At the r2SCAN level, orthorhombic Cs2SiP2 [Ibam, No. 72] shows a clamped-ion dielectric permittivity ε(∞) of 5.21.

At the r2SCAN level, alpha-SnS [Pnma, No. 62] shows a clamped-ion dielectric permittivity ε(∞) of 12.45. Experiment gives it an electronic permittivity of 14 (single crystal, along c, 300 K, oscillator fit to polarised far-infrared reflectivity).

At the r2SCAN level, tetragonal Sr(BF4)2 [I4/m, No. 87] shows a clamped-ion dielectric permittivity ε(∞) of 1.71.

At the r2SCAN level, monoclinic ZrTi2S6 [P2_1/m, No. 11] shows a clamped-ion dielectric permittivity ε(∞) of 12.18.